First-principles data

DFT-PBEsol predicts that monoclinic ordered Mg0.375Zn0.25Cd0.375S (space group #6) (remark: doubtful: it includes the strain energy of another functional's geometry) has a formation enthalpy of -0.95 eV atom⁻¹.
PBE0@PBE predicts that In2Al3As5 (space group C2) has a calculated direct band gap of 2.380 eV.
DFT-PBEsol predicts that hexagonal Ag2CuSn (space group #187) (remark: doubtful) has an electronic DOS in a window of about ±0.2 eV centered on the Fermi energy of 0.333 states/eV per atom.
DFT-PBE gives MgZnSiGeO6 (space group R3) (-3% biaxial strain in the (0001) plane) a half-trace of the in-plane stress tensor (compression negative) of -15.52 GPa.
PBE+U gives orthorhombic LiCuMnF4 (space group #74) a unit-cell parameter a of 5.949 angstrom, a cell length b of 6.570 angstrom and a unit-cell edge length c of 8.853 angstrom.
DFT (LDA) predicts that hexagonal HfSe2 (space group #194) (remark: doubtful: it includes the strain energy of another functional's geometry) has a structural energy difference relative to the P21/c form of 80.03 meV/atom.
DFT-PBE predicts that monoclinic ordered Ge0.5Si0.5O2 (space group #5) (+1.5% biaxial strain in the (001) plane, other dimensions held) has a calculated band gap Eg of 4.12 eV.
DFT (LDA) predicts that PbTiO4 (space group Cmmm) (+2.4% biaxial strain in the (001) plane, other dimensions held) has a calculated band gap Eg of 0.60 eV.
PBE+D3(BJ) gives monoclinic WTiMo2Te8 (space group #6) (+4.5% biaxial strain in the (010) plane, other dimensions held) an average distance from each atom to its closest neighbor of 2.751 angstrom, a min. Ti–1NN distance of 2.738 angstrom and a longest Ti bond length in the first coordination shell of 3.041 angstrom.
SevenNet-0 (machine-learned potential) predicts that Pd3Au2NiSn2 (space group Pmm2) has a mean atomic volume of 16.9 Å³/atom.
DFT-PBEsol gives a sheet of SrSn3O4 (remark: doubtful) an EA of 3.62 eV.
DFT-PBE gives half-Heusler MgCuBi (space group F-43m) a mean atomic volume of 22.6 Å³/atom.
DFT-PBEsol predicts that hcp Co (space group P63/mmc) has an electronic DOS in a window of about ±0.2 eV centered on the Fermi energy of 0.852 states/eV per atom, a spin polarization near the Fermi level of -62.02 % and a highest spin moment of any atom of 1.552 μB. Measurements on it find an ordered moment of 1.71 μB (powder, for Co).
PET-MAD-S 1.6 (machine-learned potential) gives orthorhombic NbMoTi2Si4 (space group #25) (remark: doubtful: it relaxed to a cell whose proportions differ from the given one's by over 8%) an isotropic shear modulus μ (Hill approximation) of 66.69 GPa, a VRH Young's modulus of 174.6 GPa, a Poisson's ratio (Voigt–Reuss–Hill average) of 0.309, a longitudinal sound velocity vl (polycrystalline) of 6.598 km/s, a transverse acoustic velocity vT in polycrystalline form of 3.471 km/s and a θD from elastic constants of 469.8 K.
DFT-PBEsol gives tetragonal Gd2O3 (space group #115) a formation enthalpy of -3.37 eV atom⁻¹. Experimentally, Gd2O3 (Ia-3) has a formation enthalpy of -1819.6 kJ/mol (298.15 K).
DFT (LDA) predicts that Cd4GeSiO8 (space group P3m1) has a hole effective mass mh* harmonically averaged over directions of 1.357 m0.
DFT-PBE predicts that Nb4TiCN4 (space group R3m) (on the lattice of Nb4CrCN4) has an average distance from each atom to its closest neighbor of 2.173 angstrom and an average nearest-neighbor distance at the 6-coordinate Ti site of 2.142 angstrom.
DFT-PBE gives a sheet of ZnSnBr6 a calculated band gap Eg of 1.99 eV.
DFT (LDA) gives SrLa2HfO6 (space group P21/c) a mean atomic volume of 14.6 Å³/atom.
DFT-r2SCAN predicts that orthorhombic Ru3IrO8 (space group #65) (-1% biaxial strain in the (010) plane) (remark: doubtful) has a longest O bond length in the first coordination shell of 1.999 angstrom.
DFT-PBEsol gives HfZrN2 (space group P-6m2) (+0.8% uniaxial strain along [1-100]) (remark: doubtful) an average band velocity magnitude at EF of 4.751 10⁵ m/s.
PET-OMat-S+D3(BJ) (machine-learned potential) gives orthorhombic MgCl2 (space group #51) a structural energy difference relative to the R-3m form of 142.8 meV/atom.
DFT-r2SCAN predicts that BaSrIrO4 (space group I4mm) has an electronic DOS in a window of about ±0.2 eV centered on the Fermi energy of 0.515 states/eV per atom.
WC gives orthorhombic Ba2BiTaO6 (space group #38) (on the lattice of Pb2BiTaO6) a calculated direct band gap of 1.289 eV. When Ba2BiTaO6 (R-3) is measured, the band gap is 3.2 eV (film, 40 nm, optical absorption).
DFT-PBE predicts that V3Ti2Ge3 (space group P63/mcm) (on the lattice of Hf3Ti2Ge3) has a calculated band gap Eg of 0.00 eV.
DFT-PBEsol gives Li2Pt5Zn5 (space group Cmm2) (-1.5% biaxial strain in the (001) plane) a unit-cell parameter a of 5.259 angstrom, a cell length b of 8.371 angstrom, a unit-cell edge length c of 8.784 angstrom, a density ρ of 11.30 g/cm3, an average distance from each atom to its closest neighbor of 2.533 angstrom and a min. Pt–1NN distance of 2.477 angstrom.
BLYP gives calcite-type FeBO3 (remark: not the ground state) a total magnetic moment per atom of 0.99 μB per atom.
PBE+U gives monoclinic RbCr3P5O19 (space group #8) a mean atomic volume of 14.4 Å³/atom.
rSCAN gives trigonal PdAuSn2 (space group #164) (-1.5% uniaxial strain along [0001]) an electronic DOS in a window of about ±0.2 eV centered on the Fermi energy of 0.374 states/eV per atom and an average band velocity magnitude at EF of 9.282 10⁵ m/s.
DFT-PBEsol gives chalcopyrite CuInSe2 (-0.5% biaxial strain in the (001) plane) a strain component in the direction normal to (001) of 0.662 %.
DFT-PBEsol predicts that a two-dimensional structure of GaSbSe2Te (+3% biaxial strain in its plane) (remark: without LO-TO splitting) has a maximum zone-center phonon frequency (no LO-TO splitting) of 206 cm^-1.
PBE+D3(BJ) predicts that hexagonal MoVS4 (space group #187) (-2.4% biaxial strain in the (0001) plane) has a unit-cell parameter a of 3.069 angstrom, a unit-cell edge length c of 11.92 angstrom, a density ρ of 4.697 g/cm3, an average distance from each atom to its closest neighbor of 2.352 angstrom, a min. S–1NN distance of 2.322 angstrom and a longest S bond length in the first coordination shell of 2.382 angstrom.